Calculated properties

GGA-PBEsol predicts that a neutral native Sn interstitial in Ba3Zn2Sn2 (space group #12) (28-atom host supercell) has an electronic DOS in a window of about ±0.4 eV centered on the Fermi energy of 0.633 states/eV per atom.

r2SCAN+D3(BJ) predicts that YCu6O8 (space group #225) has an electronic DOS in a window of about ±0.4 eV centered on the Fermi energy of 0.432 states/eV per atom.

LDA gives ScNi4Ga (space group #65) an electronic DOS in a window of about ±0.4 eV centered on the Fermi energy of 0.695 states/eV per atom.

rVV10 gives MoReS3Te (space group #6) an electronic DOS in a window of about ±0.4 eV centered on the Fermi energy of 0.466 states/eV per atom.

LAK predicts that TaV2N3 (space group #155) has an electronic DOS in a window of about ±0.4 eV centered on the Fermi energy of 0.106 states/eV per atom and a formation energy referenced to the P-6m2 phases of TaN and VN of 10.74 meV atom⁻¹.

LDA predicts that ZrTi2C3 (space group #139) has an electronic DOS in a window of about ±0.4 eV centered on the Fermi energy of 0.167 states/eV per atom.

LDA gives a neutral vacancy on the I sublattice (site 3 of 3) in CuI3 (space group #2) (32-atom host supercell) an electronic DOS in a window of about ±0.4 eV centered on the Fermi energy of 0.709 states/eV per atom.

AM05 gives neutral Mn on the Fe site in Sc2Mn3Fe (space group #194) (36-atom host supercell) an electronic DOS in a window of about ±0.4 eV centered on the Fermi energy of 1.205 states/eV per atom, a spin polarization ratio near the Fermi energy of 3.02 %, a net spin magnetic moment per cell of 9.169 μ_B and a maximum spin magnetic moment on a single atom of 2.005 μ_B.

AM05 gives a neutral vacancy on the Mg sublattice in MgRh2Si (space group #225) (32-atom host supercell) an electronic DOS in a window of about ±0.4 eV centered on the Fermi energy of 0.252 states/eV per atom.

GGA-PBEsol gives MnCrAl2B2 (space group #12) an electronic DOS in a window of about ±0.4 eV centered on the Fermi energy of 0.545 states/eV per atom and a formation energy referenced to the Cmmm phases of MnAlB and CrAlB of 0.810 meV atom⁻¹.

HSE predicts that P incorporated on the C sublattice (next to 3 Hf and 3 Nb) in HfTaNb2C4 (space group #160) (on 1 of 16 sublattice sites) has an electronic DOS in a window of about ±0.4 eV centered on the Fermi energy of 0.215 states/eV per atom.

GGA-PBEsol gives HfPt2Ni (space group #123) an electronic DOS in a window of about ±0.4 eV centered on the Fermi energy of 0.282 states/eV per atom.

GGA-PBEsol gives a neutral vacancy on the Rh sublattice in RhAg7 (space group #225) (32-atom host supercell) an electronic DOS in a window of about ±0.4 eV centered on the Fermi energy of 0.430 states/eV per atom.

HSE predicts that As incorporated on the Bi sublattice in Sc5SnBi4 (space group #87) (on 1 of 12 sublattice sites) has an electronic DOS in a window of about ±0.4 eV centered on the Fermi energy of 0.240 states/eV per atom.

r2SCAN+SOC predicts that a Li substitutional in hcp silver (doped with 6.25% lithium) has an electronic DOS in a window of about ±0.4 eV centered on the Fermi energy of 0.277 states/eV per atom.

r2SCAN+SOC gives a neutral Zn interstitial in LaZnGa3 (space group I4mm) (25-atom cell) an electronic DOS in a window of about ±0.4 eV centered on the Fermi energy of 0.289 states/eV per atom.

r²SCAN predicts that Pt incorporated on the Rh sublattice (next to 12 Rh) in RuRh (space group #164) (doped with 6.25% platinum) has an electronic DOS in a window of about ±0.4 eV centered on the Fermi energy of 1.171 states/eV per atom.

r²SCAN predicts that Co3PdN (space group Pm-3m) has an electronic DOS in a window of about ±0.4 eV centered on the Fermi energy of 0.623 states/eV per atom, a spin polarization ratio near the Fermi energy of -76.22 % and a maximum spin magnetic moment on a single atom of 1.794 μ_B. Experiment gives Co3PdN (Pm-3m) an ordered moment of 1.2 μB (film, for Co, magnetometry).

HSE predicts that Ca substituting for Hf (4-fold site) in Hf3Ge2 (space group P4/mbm) (1 in 18) has an electronic DOS in a window of about ±0.4 eV centered on the Fermi energy of 0.437 states/eV per atom.

optB86b-vdW gives SrLaIr2Ga2 (space group P-3m1) an electronic DOS in a window of about ±0.4 eV centered on the Fermi energy of 0.590 states/eV per atom.

HSE predicts that Ge incorporated on the Ga sublattice (site 1 of 3) in Y2AuZn3Ga4 (space group #21) (on 1 of 12 sublattice sites) has an electronic DOS in a window of about ±0.4 eV centered on the Fermi energy of 0.275 states/eV per atom.

r²SCAN gives Ga incorporated on the Se sublattice in EuSeO3Cl (space group #62) (on 1 of 4 sublattice sites) (remark: doubtful: the run may have ended in a false, metastable or unconverged electronic or spin state) an electronic DOS in a window of about ±0.4 eV centered on the Fermi energy of 0.565 states/eV per atom, a spin polarization ratio near the Fermi energy of 91.97 % and a maximum spin magnetic moment on a single atom of 6.065 μ_B.

GGA-PBEsol predicts that ZrV4IrGa2 (space group #139) has an electronic DOS in a window of about ±0.4 eV centered on the Fermi energy of 1.106 states/eV per atom and a formation energy referenced to the I4/mmm phases of Zr5IrGa2 and V5IrGa2 of 85.68 meV atom⁻¹.

r2SCAN+rVV10 gives Hf2Pt9Sb (space group #123) an electronic DOS in a window of about ±0.4 eV centered on the Fermi energy of 0.377 states/eV per atom.

r²SCAN predicts that Hf4AlC3 (space group P63/mmc) has an electronic DOS in a window of about ±0.4 eV centered on the Fermi energy of 0.195 states/eV per atom.

r2SCAN+SOC predicts that Y3PtPd2Sn3 (space group P31m) has an electronic DOS in a window of about ±0.4 eV centered on the Fermi energy of 0.347 states/eV per atom.

r2SCAN+rVV10 gives a neutral vacancy on the Ru sublattice in RuIr3 (space group #123) (32-atom host supercell) an electronic DOS in a window of about ±0.4 eV centered on the Fermi energy of 0.915 states/eV per atom.

r²SCAN gives a neutral vacancy on the Sc sublattice in Mg7Sc (space group #225) (64-atom host supercell) an electronic DOS in a window of about ±0.4 eV centered on the Fermi energy of 0.648 states/eV per atom.

HSE predicts that a neutral Pt vacancy in ScRhPt2 (space group P4/mmm) (32-atom cell) has an electronic DOS in a window of about ±0.4 eV centered on the Fermi energy of 0.593 states/eV per atom.

HSE gives Nb incorporated on the Ta sublattice in TiTaIr2 (space group #123) (on 1 of 8 sublattice sites) an electronic DOS in a window of about ±0.4 eV centered on the Fermi energy of 0.248 states/eV per atom.

GGA-PBEsol predicts that neutral Ag on the In site in CaAuAgIn (space group #216) (32-atom host supercell) has an electronic DOS in a window of about ±0.4 eV centered on the Fermi energy of 0.379 states/eV per atom.

HSE predicts that Si incorporated on the Ge sublattice in BaNiGe (space group #62) (on 1 of 8 sublattice sites) has an electronic DOS in a window of about ±0.4 eV centered on the Fermi energy of 0.416 states/eV per atom.